* Si2CGe (space group P3m1, no. 156): PBE+rVV10L density of states within about 0.4 eV of the Fermi level 0.238 states/eV per atom
* Ru3Pt (space group Imm2, no. 44), (100) face, 6.8 Å thick film: GGA-PBE density of states within about 0.2 eV of the Fermi level 1.324 states/eV per atom
* CaAl2Si2 (space group P-3m1), (11-20) surface, 6.2 Å film: RPBE density of states within about 0.2 eV of the Fermi level 0.253 states/eV per atom
* KTaO3 (space group R-3, no. 148): rSCAN hole mass (harmonic mean over directions) 2.236 m_e
* rhombohedral BN, 2D sheet, 3-layer: r²SCAN calculated smallest direct gap 5.054 eV; vs lab value: BN (hexagonal (h-BN), P63/mmc): smallest direct gap = 6.4 eV (film, 300 K, photocurrent spectroscopy)
* W4Te3S5, 2D sheet: GGA-PBEsol energy of formation -0.52 eV/atom
* WMoS4 (space group Cm), sheet, 2 layers: DFT-LDA (remark: doubtful) electron affinity 4.45 eV
* Nb2AsP (space group Pc, no. 7), (010) face, 19.1 Å thick film: r2SCAN+D3(BJ)-ATM surface energy 2.23 J/m2
* GeSnSiN4 (space group Cm): DFT-LDA calculated band gap 1.16 eV
* PtNiSi2 (space group Pm, no. 6), neutral Ni vacancy defect (VNi) (site 2 of 3), cell size N_atoms = 24: GGA-PBEsol density of states within about 0.4 eV of the Fermi level 0.307 states/eV per atom
* BaZrO3 (space group I4/mcm, no. 140), substitutional Sb impurity at the Zr site (SbZr), 1-in-6 replacement: r²SCAN (remark: doubtful) net spin moment of the cell 0.111 μB, largest spin moment on one atom 0.020 μB
* cubic MnZrF6 (space group Fm-3m, no. 225), neutral H at an interstitial site (H_i), cell size N_atoms = 32: r²SCAN calculated widest gap near the Fermi level 2.990 eV, calculated gap between filled and empty levels 2.990 eV
* L12 AuCu3 (space group Pm-3m, no. 221), (111) face, 6.5 Å thick film: MS2 (remark: doubtful: it includes the strain energy of another functional's geometry) surface energy 1.50 J/m2
* FeCo2 (space group P-6m2, no. 187), (11-20) face, 4.9 Å thick film: r²SCAN net moment 2.23 μB/atom
* SnGeSi10 (space group P1, no. 1), neutral H at an interstitial site (H_i), 24-atom host supercell, chemical potentials taken from the elemental phases: GGA-PBEsol (remark: doubtful: it includes the strain energy of another functional's geometry) defect formation energy 1.02 eV
* PtSn, thin film exposing the (10-10) face, about 7 Å thick, with indium in place of the outermost tin: DFT-LDA density of states within about 0.2 eV of the Fermi level 0.393 states/eV per atom
* alpha-CsCl (space group Pm-3m, no. 221), (110) face, 5.7 Å thick film: GGA-PBEsol calculated band gap 4.47 eV; vs lab value: bulk CsCl (Pm-3m): band gap = 8.1 eV
* Hg2STe (space group Pmn2_1, no. 31): Stillinger-Weber (force field) volume 29.0 Å³/atom
* Sc3InN4 (space group R-3m, no. 166), substitutional O impurity at the N site (ON) (next to 3 In and 3 Sc), 1-in-16 replacement: DFT-LDA (remark: doubtful: it includes the strain energy of another functional's geometry) substitution energy -2.76 eV
* GeSb2STe3 (space group R3m, no. 160): rev-vdW-DF2 (remark: doubtful: the gap is so narrow that the bands may be inverted) hole mass (harmonic mean over directions) 0.093 m_e
* alpha-GeSe (space group Pnma, no. 62), 2D sheet, 2-layer: HSE06@PBE calculated smallest direct gap 1.508 eV; vs lab value: GeSe (Pnma): smallest direct gap = 1.52 eV (nanostructure, 4 layers, diffuse reflectance)
* Cu3PS4 (space group Pmn2_1, no. 31): GGA-PBE lattice constant a 7.311 Å, lattice constant b 6.370 Å, lattice constant c 6.103 Å, density 4.088 g/cm³, mean distance to the nearest neighbour 2.182 Å, mean distance from P to its 4 nearest neighbours 2.115 Å; vs lab value: a = 7.282, b = 6.339, c = 6.075 Å (diffraction, on the paper's own axes)
* AlSb (space group P3m1, no. 156), neutral Al-on-Sb antisite (AlSb), (0001) biaxial strain ε = +1%, 36-atom cell, Al-rich limit: GGA-PBE defect formation energy 2.04 eV
* SrAl3Ga (space group I-4m2): rev-vdW-DF2 density of states within about 0.4 eV of the Fermi level 0.249 states/eV per atom
* RhAsI (space group P3m1, no. 156), substitutional Se impurity at the As site (SeAs), 1-in-9 replacement: PBE+D3(BJ) lattice constant a 3.781 Å, lattice constant c 5.333 Å, mean distance from the doped site to its 3 nearest neighbours 2.473 Å, change in volume per atom 0.276 %
* Cs2IBr (space group I4/mmm, no. 139), substitutional S impurity at the Br site (SBr), -0.8% biaxial strain in the (001) plane, 1/8 doping: GGA-PBEsol substitution energy 3.24 eV
* SnSiC2 (space group P3m1, no. 156): HSE06@PBE calculated smallest direct gap 2.829 eV
* NbW2MoS8 (space group Pmm2), neutral S vacancy (site 4 of 4), 24-atom cell: GFN1-xTB (tight binding) density of states within about 0.4 eV of the Fermi level 0.352 states/eV per atom
* WC-type NbN (space group P-6m2), (11-20) surface, 8.7 Å film: rev-vdW-DF2 density of states within about 0.2 eV of the Fermi level 0.554 states/eV per atom
* Hf4NbC3N2 (space group Imm2, no. 44): GGA-PBEsol bulk modulus 277 GPa
* ZrMoN2 (space group P-6m2, no. 187), neutral Zr vacancy defect (VZr), 32-atom host supercell, chemical potentials taken from the elemental phases: DFT-LDA (remark: doubtful: it includes the strain energy of another functional's geometry) defect formation energy 4.70 eV
* In2GaAs2Sb (space group P3m1, no. 156): PBE+D4 density of states within about 0.2 eV of the Fermi level 0.068 states/eV per atom